Simulation summary

HSE06+D3(BJ) predicts that I replacing Te in Sb2Se2Te in R3m, No. 160 (1 in 7) has a calculated widest DOS gap near the Fermi level EF of 0.583 eV and a calculated energy gap between occupied and unoccupied states of 0.000 eV.
HSE06+D3(BJ) gives a neutral S vacancy (site 2 of 3) in Hf2Zr2S3Se5 in P1 (48-atom cell) (remark: doubtful: the moment doesn't fit the electron count, so bands are partly filled on this k-mesh) a calculated widest DOS gap near the Fermi level EF of 0.417 eV, a calculated energy gap between occupied and unoccupied states of 0.000 eV, a total magnetic moment per cell of 1 Bohr magnetons and a maximum local spin moment of 0.277 Bohr magnetons.
DFT-HSE06 predicts that Bi substituting for Se (next to 4 Zn) in Cd2Zn2SSe3 in P3m1 (1 in 12) (remark: doubtful: the k-mesh, or the interpolation on it, may be too coarse) has a calculated widest DOS gap near the Fermi level EF of 0.801 eV.
optPBE-vdW gives the neutral Te vacancy (site 3 of 4) in Sn2Ge3SeTe4 in Cm, No. 8 (30-atom cell) a calculated widest DOS gap near the Fermi level EF of 0.259 eV and a calculated energy gap between occupied and unoccupied states of 0.000 eV.
DFT-HSE06 predicts that AgAlTe2 in I-42d has a calculated widest DOS gap near the Fermi level EF of 2.135 eV and a calculated energy gap between occupied and unoccupied states of 2.135 eV. As measured, it has a band gap of 2.35 eV.
DFT-HSE06 predicts that wolframite-type magnesium wolframate has a calculated widest DOS gap near the Fermi level EF of 4.954 eV and a calculated energy gap between occupied and unoccupied states of 4.954 eV. Experiment gives it a band gap of 4.06 eV (wolframite, direct, optical absorption).
evGW0@r2SCAN predicts that neutral Cs on the K site in Cs3KS2 in P-4m2, No. 115 (24-atom cell) has a calculated widest DOS gap near the Fermi level EF of 3.380 eV and a calculated energy gap between occupied and unoccupied states of 3.380 eV.
PBE0 predicts that Si replacing Sn in CdSnPSb in P1, No. 1 (1 in 10) has a calculated widest DOS gap near the Fermi level EF of 1.489 eV and a calculated energy gap between occupied and unoccupied states of 1.489 eV.
DFT-HSE06 predicts that a neutral Ga-on-Al antisite in In2GaAl2N5 in I-4m2 (50-atom cell) has a calculated widest DOS gap near the Fermi level EF of 2.038 eV and a calculated energy gap between occupied and unoccupied states of 2.038 eV.
DFT-r2SCAN gives Sb replacing Cd in CdB2GeO6 in R-3, No. 148 (1 in 4) a calculated widest DOS gap near the Fermi level EF of 3.705 eV and a calculated energy gap between occupied and unoccupied states of 0.000 eV.
HISS gives GaPSe4 in P-42c, No. 112 a calculated widest DOS gap near the Fermi level EF of 2.874 eV and a calculated energy gap between occupied and unoccupied states of 2.874 eV.
r2SCAN+rVV10 gives Hf substituting for Y in YScO3 in Imma (1 in 6) a calculated widest DOS gap near the Fermi level EF of 3.958 eV and a calculated energy gap between occupied and unoccupied states of 0.000 eV. Measurements on YScO3 (amorphous) find a band gap of 6.0 eV (film).